r2SCAN+rVV10 predicts that HCN (Imm2) has a mean atomic volume of 12.5 Å³/atom.
r2SCAN meta-GGA gives tetragonal Li₁₀Sc₃TeBr₁₇ (I4̄c2) (remark: without LO-TO splitting) a highest optical phonon frequency at Γ of 345 cm-1.
Measurements on Cs2Hg3I8 (Cm) find a volume of 45.23 Å³/atom (294 K, diffraction). r2SCAN+rVV10 predicts that Cs2Hg3I8 (Cm) has a mean atomic volume of 44.3 Å³/atom.
DFT (PBEsol) predicts that orthorhombic Nb₅W (Cmmm) has a logarithmic average phonon frequency ω_log of 14.6 meV, a London penetration depth λ_L in the clean limit of 35 nm, a clean-limit coherence length of 54 nm, a Fermi-surface variation of the superconducting energy gap Δ of 27 % and a λ × mean-squared phonon energy of 290 meV².